Calculated properties

Ni9Tc7 [I4/mmm] was studied in DFT (r2SCAN), where its modulus of rigidity (G) equals 108 GPa and its elastic modulus equals 283 GPa.

Ga2Ag4La [Cmmm] was studied in DFT-PBEsol, where its modulus of rigidity (G) equals 31 GPa and its elastic modulus equals 85 GPa.

Within r²SCAN+rVV10, AuCsSiS3 [C2/m] is found to have a modulus of rigidity (G) of 8 GPa and an elastic modulus of 20 GPa.

In experiments on Fe3Si (Fm-3m), the shear modulus is 88 GPa (experimental value quoted from Rausch and Kayser) and the Young's modulus is 200 GPa (polycrystal, 293 K, flexural resonance). gupeiite (Fe3Si) was studied in DFT (r2SCAN), where its modulus of rigidity (G) equals 50 GPa and its elastic modulus equals 137 GPa.

Zn3Au [Pm-3n] was studied in DFT (r2SCAN), where its modulus of rigidity (G) equals 33 GPa and its elastic modulus equals 89 GPa.

Within DFT (r2SCAN), LaHTe [P-6m2] is found to have a modulus of rigidity (G) of 44 GPa and an elastic modulus of 108 GPa.

Within DFT (r2SCAN), Ga2Ge2S5 [Pna2_1] is found to have a modulus of rigidity (G) of 19 GPa and an elastic modulus of 47 GPa.

Within DFT (r2SCAN), Ga3AgAs2Se2 [P-4m2] is found to have a modulus of rigidity (G) of 28 GPa and an elastic modulus of 74 GPa.

Ba2TeBr2 [P-3m1] was studied in r²SCAN+rVV10, where its modulus of rigidity (G) equals 13 GPa and its elastic modulus equals 33 GPa.

Within DFT (r2SCAN), VNiO4 [C2/m] is found to have a modulus of rigidity (G) of 59 GPa and an elastic modulus of 156 GPa.

MnSrF6 [R-3] was studied in r²SCAN+U, where its modulus of rigidity (G) equals 10 GPa and its elastic modulus equals 25 GPa.

Within r²SCAN+rVV10, Li2SiSe3 [Cc] is found to have a modulus of rigidity (G) of 14 GPa and an elastic modulus of 37 GPa.

Within r²SCAN+rVV10, GeSb4Se4 [P-3m1] is found to have a modulus of rigidity (G) of 22 GPa and an elastic modulus of 55 GPa.

Within r²SCAN+rVV10, CoSbS [P2_13] is found to have a modulus of rigidity (G) of 96 GPa and an elastic modulus of 229 GPa.

Within DFT (r2SCAN), CrVB4 [P6/mmm] is found to have a modulus of rigidity (G) of 215 GPa and an elastic modulus of 503 GPa.

BaSr2P2O8 [R-3m] was studied in DFT (r2SCAN), where its modulus of rigidity (G) equals 44 GPa and its elastic modulus equals 115 GPa.

Within DFT (r2SCAN), PbPd3O6 [Cmmm] is found to have a modulus of rigidity (G) of 45 GPa and an elastic modulus of 125 GPa.

Within r²SCAN+rVV10, InPt7Sb2 [I4/mmm] is found to have a modulus of rigidity (G) of 64 GPa and an elastic modulus of 173 GPa.

Within DFT (r2SCAN), Sc6SbS5 [C2/m] is found to have a modulus of rigidity (G) of 55 GPa and an elastic modulus of 139 GPa.

NiNaIO6 [P312] was studied in r²SCAN+U+rVV10, where its modulus of rigidity (G) equals 44 GPa and its elastic modulus equals 111 GPa.

ZnAg3La2 [Cm] was studied in DFT (r2SCAN), where its modulus of rigidity (G) equals 17 GPa and its elastic modulus equals 46 GPa.

Within r²SCAN+rVV10, RhSbAs [P2_1/c] is found to have a modulus of rigidity (G) of 83 GPa and an elastic modulus of 206 GPa.

SnPd2Ba2 [Immm] was studied in r²SCAN+rVV10, where its modulus of rigidity (G) equals 21 GPa and its elastic modulus equals 56 GPa.

ZnNdCsTe3 [Cmcm] was studied in DFT (r2SCAN), where its modulus of rigidity (G) equals 10 GPa and its elastic modulus equals 25 GPa.

Within DFT (r2SCAN), MnZn4Se4S [Imm2] is found to have a modulus of rigidity (G) of 27 GPa and an elastic modulus of 71 GPa.

Pd6Rh7 [R-3m] was studied in DFT (r2SCAN), where its modulus of rigidity (G) equals 32 GPa and its elastic modulus equals 91 GPa.

Within DFT (r2SCAN), Heusler MnNi2Sb is found to have a modulus of rigidity (G) of 29 GPa and an elastic modulus of 81 GPa.

Ga10CoLa3 [Immm] was studied in DFT-PBEsol, where its modulus of rigidity (G) equals 51 GPa and its elastic modulus equals 126 GPa.

Within DFT (r2SCAN), BaSr2Mn2Si4O14 [C2] is found to have a modulus of rigidity (G) of 43 GPa and an elastic modulus of 114 GPa.

CuSb [P6_3/mmc] was studied in r²SCAN+rVV10, where its modulus of rigidity (G) equals 27 GPa and its elastic modulus equals 75 GPa.

Zn3Tm [Pnma] was studied in DFT (r2SCAN), where its modulus of rigidity (G) equals 49 GPa and its elastic modulus equals 124 GPa.

Within DFT (r2SCAN), BaSiO3 [R-3m] is found to have a modulus of rigidity (G) of 95 GPa and an elastic modulus of 236 GPa.